Simulation summary

- diamond cubic Si [Fd-3m], C on Si's site next to a vacancy of Si, charge -2, C1 but nearly Cs symmetry, local vibrational mode: the 2nd highest of 2: r²SCAN (remark: the ground state's spin is unsure) mode kinetic energy fraction on the defect C 0.81, fraction of the mode's kinetic energy on a Si atom 1.87 Å from the defect's C atom 0.12, greater of the fractional contributions to the mode kinetic energy from the 2 Si neighbours 1.86 Å away from the C of the defect 0.04, lesser of the fractional contributions to the mode kinetic energy from the 2 Si neighbours 1.86 Å away from the C of the defect 0.03, tilt of the defect C atom's oscillation direction away from ⟨111⟩ 20 deg
- amorphous In-Ga oxide (In:Ga = 1:5), Ga atom (with a share of the trapped electrons; neighbours O at 1.98, 2.04, 2.04 and 2.05 Å; nearest metal Ga at 2.56 Å; 1.64 Å from the defect) at an O vacancy (charge 0; the missing O was bonded to 3 Ga; nearest metals Ga at 1.5 Å, Ga at 1.6 Å, Ga at 2.3 Å, In at 3.1 Å and Ga at 3.4 Å): r2SCAN ΔSCF (remark: not checked against measurements; a learned potential made the glass) core-electron binding energy shift ΔCEBE of Ga 2p from the Ga mean in the defect-free film -0.04 eV
- oxygen interstitial (O_i) in a-In-Ga-Zn-O with In:Ga:Zn = 1:2:1, at a site where it rests at charge 0 as a peroxide ion, with O bonded to Ga at 1.89 Å, Zn at 2.09 Å, and O bonded to Zn at 2.03 Å, In at 2.16 Å, Fermi level at the conduction band minimum, against ½O2: DD-PBE0 (remark: a learned potential made the glass; not checked against measurements, and a related check on crystals missed; a single hole may be bound too weakly; one site in one model; a lower form of another sort isn't counted) energy of formation for charge state -1 0.12 eV
- slab model of the tetragonal HfO2 (101) surface (P42/nmc, free-standing, 6 cation layers), indexed on a 3.6 × 3.6 × 5.2 Å cell, bare, doped with 1 Nb for Hf and 1 N for O per 45 Å² cell, dopants in the middle layers: PBEsol on r2SCAN+rVV10 geometries (remark: not checked against measurements; the doped film is only metastable) solution energy (taking up monoclinic NbON and giving off monoclinic HfO2) 0.585 eV per Nb, magnitude of the doping-induced change in the vacuum-level step 0.03 eV
- thermal ALD of IrSi on Si-terminated IrSi(011) (axes b < a < c) from Ir(Me-amd)(CO)2, then Si2H6, doses: 10 Pa for 2 s then 100 Pa for 10 s, with 5 s purges, Me-amd: N,N'-dimethylacetamidinate: a mean-field microkinetic model on r2SCAN+rVV10//rev-vdW-DF2 (worse than guessing on published processes) (remark: this model missed its lab check; growth from the precursor alone may be false; the precursor already loosens a ligand as it lands; the model has no sink for the precursor's carbon, so any that stays limits growth; no growth of IrSi, with solid SiC favoured; that may be false, as this functional puts deposition too far uphill; not yet steady) net Ir GPC at 200 °C 0.00 atoms/nm², net Si GPC at 200 °C 0.00 atoms/nm²
- tetragonal TiAl [P4/mmm, No. 123], Ti lattice sites left vacant at random, defect-to-lattice-site ratio 2.9:100, corresponding to 6% of the titanium positions: r2SCAN on PBEsol geometries rough proportion of the projected density of states (PDOS) at the Fermi energy due to titanium 98 %, rough proportion of the projected density of states (PDOS) at the Fermi energy due to aluminum 2 %
- second intermediate in the aqueous cleavage of the Zn-O bond of Zn(OH)(H2O)2-OSn(OH)3 (a cluster model of an oxide of In, Ga, Zn or Sn, such as IGZO or ITO) by HF2⁻, 3 further explicit waters, etchant at 1 mol/L, a path on which the metal first binds the new group; at this point: with the bond whole and a new group other than water on the metal: B3LYP-D4/C-PCM internuclear distance of the scissile Zn–O bond to the leaving group 1.983 angstrom
- hexagonal MgNi3B2 [P6422, No. 181]: r²SCAN a-axis length 4.842 angstrom, lattice parameter c 8.696 angstrom; vs lab value: a = 4.88, c = 8.788 Å (powder X-ray diffraction)
- Ru at the bcc Mo Σ19 (116)[1-10] symmetric tilt boundary, substitutional at a Mo site 0.9 Å from the GB plane, one solute per 0.61 nm²: r²SCAN (remark: this method missed its lab check) dopant or impurity segregation energy, bulk Mo substitutional site as zero (negative if trapped) -1.04 eV
- the Σ13 (320)[001] symmetric tilt grain boundary in rock-salt HfN: r²SCAN (remark: not checked against measurements; the work of separation may be too high; may not be converged) work of separation (W_sep) 2.55 J/m^2
- a-InGaZnO4 (low density, 5.24 g/cc), In atom (bonded to 6 O; 3.47 Å from the defect) at an O vacancy holding one H (charge +1; as H on metal; the missing O was bonded to 1 Ga and 2 Zn; nearest metals Ga at 1.9 Å, Zn at 2.1 Å, Zn at 2.2 Å, Zn at 3.0 Å and Ga at 3.0 Å): r²SCAN (remark: such values missed their lab check, which had only other elements; a learned potential made the glass; includes a lasting rearrangement of the glass) ¹¹⁵In nuclear quadrupole coupling constant (C_Q) 300 MHz, quadrupolar asymmetry parameter ηQ 0.62
- reaction Ir(Cp)* + H* → Ir* + CpH* on Ir(211): harmonic transition-state theory on r2SCAN+rVV10//rev-vdW-DF2 (remark: the same calculation in rev-vdW-DF2 missed its lab check on barriers; the saddle is mainly another motion than the bond's breaking) log10 k_fwd (s⁻¹ per site, unit coverages) at 200 °C -5.6, log10 k_fwd (s⁻¹ per site, unit coverages) at 300 °C -2.5, log10 k_fwd (s⁻¹ per site, unit coverages) at 400 °C -0.3, lg(k_rev/s⁻¹) at 300 °C, site-normalised, unit coverages 1.7